Calculated properties

compound & space group & measured & method & result \\
\hline
Tl$_{2}$WF$_{6}$ & I4/mmm & - & r²SCAN+rVV10 & cell volume per atom 17.2 Å³ per atom \\
LiCrVO3 & C2/m & - & PBE+U & net spin moment 0.50 Bohr magnetons per atom \\
tungsten hemiboride (W$_{2}$B) & I4/mcm & - & GGA-PBE & modulus of rigidity 155 GPa; modulus of elasticity in tension 403 GPa \\
RuV(BO$_{3}$)$_{2}$ & R$\bar{3}$ & - & r²SCAN+U & E$_{form}$ -2.23 eV per atom \\
β-Mg3As2 & P-3m1 & - & PBEsol's harmonic phonons, and in part a learned potential's expansion of a structure that it relaxed and DFT didn't & zero-point vibrational correction to E$_{g}$ -41 meV; band gap renormalization at 300 K relative to the static lattice -44 meV; temperature coefficient of the band gap near 300 K -0.059 meV/K \\
ScNi$_{2}$Ga & Fm$\bar{3}$m & - & r²SCAN & modulus of rigidity 57 GPa; modulus of elasticity in tension 150 GPa \\
TiCoB & P$\bar{6}$2m & - & r²SCAN & modulus of rigidity 178.6 GPa; modulus of elasticity in tension 433 GPa \\
Sc2OsB2 & P4/mbm & - & r²SCAN & cell volume per atom 12.8 Å³ per atom \\
Mg$_{2}$ZnWO$_{6}$ & R3 & - & HSE & theoretical VBM–CBM gap 4.51 eV \\
(C$_{2}$H$_{10}$N$_{2}$)(Br$_{2}$)Br$_{2}$ & C2/c & - & r²SCAN+rVV10 & theoretical E$_{g}$ (direct) 2.49 eV \\
Na3VSe4 & P-421c & - & GGA-PBE & theoretical E$_{g}$ (direct) 0.65 eV \\
TaCo$_{3}$B$_{2}$ & R$\bar{3}$m & - & GGA-PBE & net spin moment 0.00 Bohr magnetons per atom \\
zinc(II) chloride (ZnCl$_{2}$) & Pnma & - & HSE & theoretical E$_{g}$ (direct) 5.23 eV \\
GdAg$_{4}$In & P6$_{3}$mc & - & r²SCAN & maximum on-site magnetic moment 7.14 μ_B; μ$_{0M}$ 0.00 T; unsigned degree of spin polarisation at E$_{F}$ 0.0 %; energy of the lowest non-ferromagnetic order relative to the ferromagnetic state -13 meV per magnetic atom \\
Li$_{9}$Fe$_{5}$O$_{14}$ & C2/m & - & r²SCAN+U & ρ 3.88 g cm⁻³; ΔE vs. competing phases 17 meV per atom \\
tantalum(IV) selenide (TaSe$_{2}$) & Imm2 & - & GGA-PBE & E$_{form}$ -0.60 eV per atom \\
PdTiTeO6 & P312 & - & r²SCAN & maximum on-site magnetic moment 1.35 μ_B; μ$_{0M}$ 0.00 T; energy of the lowest non-ferromagnetic order relative to the ferromagnetic state -32.1 meV per magnetic atom \\
Ba$_{2}$Fe$_{6}$O$_{11}$ & R3 & - & r²SCAN+U & E$_{form}$ -2.04 eV per atom \\
CoMnF$_{6}$ & P2/c & - & r²SCAN+U & theoretical VBM–CBM gap 0.84 eV \\
MnFe(BO$_{3}$)(CO$_{3}$) & P2/c & - & r²SCAN & ρ 4.04 g cm⁻³; ΔE vs. competing phases 18 meV per atom; E$_{coh}$ per atom 5.79 eV per atom \\
rubidium ferrite (RbFeO$_{2}$) & I$\bar{4}$2d & RbFeO2 (Pbca): ordered moment 3.925 μB (for Fe, neutron powder diffraction) & HSE & maximum on-site magnetic moment 3.72 μ_B; μ$_{0M}$ 0.00 T; energy of the lowest non-ferromagnetic order relative to the ferromagnetic state -319 meV per magnetic atom \\
K$_{2}$NiTe$_{2}$ & Immm & - & GGA-PBE & cell volume per atom 32.1 Å³ per atom \\
yttrium oxide chloride (YOCl) & R$\bar{3}$m & - & r²SCAN+D4 & theoretical ΔE (lowest direct gap − fundamental gap, free-standing 1L) 0.34 eV; single-layer E$_{vac}$ − E$_{VBM}$ (E$_{vac}$ − E$_{F}$ for a metal) 8.32 eV; ΔE$_{vac}$ across an isolated layer 0.00 eV; theoretical band gap increase from bulk to freestanding monolayer 0.09 eV; net sheet magnetisation of a free-standing layer 0 μB per nm² \\
TaBO4 & I41/amd & - & GGA-PBE & net spin moment 0.00 Bohr magnetons per atom \\